{"compound": "vacancy-ordered double perovskite Rb2SnCl6", "method": "RS-DDH", "calculated band gap [eV]": 5.48, "lab value": "optical gap = 4.42 eV (powder, diffuse reflectance)"}